r2SCAN meta-GGA run on TiPd₃ (I4/mmm, No. 139) finished: atomic volume = 14.8 Å3/atom [experimental value: TiPd3 (Pm-3m): volume = 13.94 Å³/atom (diffraction)]